First-principles data

According to r2SCAN, MnPd (P4/mmm) (+1% biaxial strain in the (001) plane) (remark: not the ground state) has a V/N of 15.1 A^3/atom. In experiments on unstrained MnPd (P4/mmm), the volume is 14.84 Å³/atom (diffraction).

At the r2SCAN level, Ta2Nb2VC5 (R3m) (+0.75% biaxial strain in the (0001) plane) shows a V/N of 10.9 A^3/atom.

At the HSE06 level, fluorite-type plumbic oxide (at 4.5 GPa) shows a V/N of 11.9 A^3/atom. When PbO2 (P42/mnm) at ambient pressure is measured, the volume is 13.88 Å³/atom (diffraction).

According to PBEsol, HMnOI (Pmc2_1) (-3% biaxial strain in the (010) plane) has a V/N of 15.3 A^3/atom.

According to PBEsol, ZnGaAsS (R3m) (+0.8% biaxial strain in the (0001) plane) has a V/N of 21.3 A^3/atom.

At the r2SCAN+rVV10 level, TiMnInC (P6_3mc) shows a V/N of 14.2 A^3/atom.

At the MACE-MPA-0 (machine-learned potential) level, Li3AsSe4 (P-43m) shows a V/N of 25.3 A^3/atom.

At the vdW-DF2 level, HfZr3N4 (C2/m) (+0.75% uniaxial strain along [100]) shows a V/N of 12.8 A^3/atom.